DFT results

compound & symmetry & case & functional & volume [Å³ per atom] & experiment \\
\hline
bcc Fe & Im-3m & started as Fmmm & MEAM (force field) & 11.7 & volume 11.84 Å³/atom (diffraction) \\
WSeTe & No. 186 & - & r2SCAN+D3(BJ)-ATM & 23.1 & - \\
Mn2PCl & No. 187 & - & PBE & 17.3 & - \\
zinc-blende AlN & - & ε_biax = +0.75% in the (111) plane & PBE & 10.8 & unstrained AlN (P63mc): volume 10.43 Å³/atom (diffraction) \\
galena (PbS) & - & uniaxial [001] strain of +2.4% & PBEsol & 26.2 & unstrained PbS (Fm-3m): volume 25.91 Å³/atom (150 K, diffraction) \\
TlFeZrF7 & No. 63 & - & PBE+U & 15.5 & - \\
ScAuH2F2 & No. 160 & at a pressure of 4.5 GPa & PBE+D3(BJ) & 12.2 & - \\
Zn5S4Se & No. 160 & uniaxial [11-20] strain of -0.75% & PBE & 20.8 & - \\
BaTiO3 & Amm2 & +3% uniaxial strain along [010] & PBE & 13.8 & unstrained BaTiO3 (Amm2): volume 12.85 Å³/atom (diffraction) \\
Ni3Ga2Sn2 & No. 8 & uniaxial [100] strain of -1% & MACE-MPA-0 (machine-learned potential) & 16.4 & - \\
InGaTe2 & No. 23 & ε_biax = -4.5% in the (001) plane & r2SCAN & 29.7 & - \\
InGa3As4 & P3m1 & - & r2SCAN & 24.2 & - \\
BaTiTe2H2 & No. 25 & ε_biax = +0.75% in the (100) plane & PBE & 20.6 & - \\
BaSrIn4P4 & No. 164 & - & PBE & 27.9 & - \\
AlB2 & No. 191 & ε_biax = -3% in the (0001) plane & r2SCAN & 8.0 & - \\
cubic CaZrO3 & - & at a pressure of 6 GPa & PBEsol & 13.3 & CaZrO3 (Pm-3m) at ambient pressure: volume 12.99 Å³/atom (diffraction) \\